orthorhombic HfZrGe2O8 (space group Pmmm, orthorhombic) was studied in GGA-PBE, where its calculated electronic band gap equals 1.0 eV.
hexagonal ordered Ge0.75Si0.25 (space group P6_3mc, hexagonal) was studied in GGA-PBE, where its mean atomic volume equals 23 Å^3/atom.
Within r²SCAN, rhombohedral Ru4Ge3C (space group R3, rhombohedral) (remark: doubtful: it includes the strain energy of another functional's geometry) is found to have a formation enthalpy of 0.1 eV atom⁻¹.
Within GGA-PBEsol, B1 hafnium nitride (remark: without LO-TO splitting) is found to have a highest Γ-point phonon frequency of 511 cm⁻¹.
Within rSCAN, tetragonal TiCo2Ta (space group P4/mmm, tetragonal) (under +3.6% shear between [001] and [110]) is found to have a DOS within ~0.4 eV of EF of 0.652 states/eV per atom and a max. atomic spin moment ms of 1.364 Bohr magnetons.
Within PET-MAD-S 1.6 (machine-learned potential), orthorhombic Pb2AlNbO6 (space group Pmm2, orthorhombic) (biaxial ε∥ = -1.5%, (001) plane) is found to have a mean atomic volume of 12 Å^3/atom.
Within rev-vdW-DF2, orthorhombic NbW3S8 (space group Pmm2, orthorhombic) is found to have a mean atomic volume of 18 Å^3/atom.
Within GGA-PBEsol, monoclinic ordered RuSi0.25Ge0.75 (space group Pm, monoclinic) (under an applied pressure of 6 GPa) is found to have a mean atomic volume of 14 Å^3/atom.
monoclinic B6N5P (space group Cm, monoclinic) was studied in GFN1-xTB (tight binding), where its mean atomic volume equals 7 Å^3/atom.
Within GGA-PBE, trigonal CaMg2Sb2 (space group P-3m1, trigonal) is found to have a me* of 0.30 m_0.
Within GGA-PBEsol, hexagonal ZrWSi (space group P-62m, hexagonal) is found to have a DOS within ~0.2 eV of EF of 0.963 states/eV per atom.
Within revPBE+D3(BJ), trigonal Zn6S2Se3Te (space group P3m1, trigonal) (under +4.5% shear between [0001] and [1-100]) is found to have an orientationally averaged effective hole mass (harmonic average) of 0.303 m_0.
orthorhombic titanium orthosilicate (space group Cmmm, orthorhombic) (+1.6% (010) biaxial strain, out-of-plane dimension fixed) was studied in GGA-PBE, where its mean nearest-neighbor separation equals 1.865 angstrom, its shortest O nearest-neighbour distance equals 1.835 angstrom and its maximum first-shell bond length around oxygen equals 2.024 angstrom.
Within GGA-PBEsol, trigonal GaAlNAs (space group P3m1, trigonal) (biaxial ε∥ = +1%, (0001) plane) (remark: without LO-TO splitting) is found to have a highest Γ-point phonon frequency of 657 cm⁻¹.
4H-Cu (space group P63/mmc) (+0.5% uniaxial strain along [11-20]) was studied in PET-OMat-S (machine-learned potential), where its mean atomic volume equals 12 Å^3/atom. Experiment gives unstrained Cu (Fm-3m) a volume of 11.49 Å³/atom (180 K, diffraction).
tetragonal NaAgO (space group I4/mmm, tetragonal) (I4/mmm before relaxation) was studied in LAK (remark: doubtful: it includes the strain energy of another functional's geometry), where its formation enthalpy equals -1.0 eV atom⁻¹.
A sheet of Sc2BiSbSe4Te2 (+2% biaxial strain in its plane) was studied in PET-OMat-S (machine-learned potential), where its E(ε) − E(0) equals 6.415 meV atom⁻¹ and its mean in-plane 2D stress (positive = tensile) equals 1.701 N/m.
Ag3Cu3Al2 (space group Pm) was studied in PET-OMat-S (machine-learned potential), where its formation enthalpy equals -0.1 eV atom⁻¹.
Within GFN1-xTB (tight binding), hexagonal NbMoW2S4Se4 (space group P-6m2, hexagonal) is found to have a lowest optical-branch frequency at the BZ center (negative for an imaginary mode) of 12.13 cm⁻¹.
tetragonal Fe6PtPd5 (space group P4/mmm, tetragonal) (-0.8% uniaxial strain parallel to [100]) was studied in MACE-MPA-0 (machine-learned potential), where its E(ε) − E(0) equals 0.668 meV atom⁻¹ and its uniaxial stress (tension positive) equals -1.920 GPa.
tetragonal Ba2TiNbO6 (space group P4/mmm, tetragonal) (under an applied pressure of 10 GPa) was studied in GGA-PBE, where its calculated electronic band gap equals 0.0 eV.
tetragonal Ag2CuAl (space group P4/mmm, tetragonal) was studied in EAM (force field) (remark: without LO-TO splitting), where its highest Γ-point phonon frequency equals 273 cm⁻¹.
Within WC, orthorhombic Ga3PSb2 (space group Imm2, orthorhombic) (biaxial ε∥ = -3.6%, (010) plane) is found to have an E(ε) − E(0) of 28.47 meV atom⁻¹ and an average in-plane stress (tensile positive) of -4.907 GPa.
Within r²SCAN, SrCaZr2O6 (space group Imm2) is found to have a formation enthalpy of -3.6 eV atom⁻¹.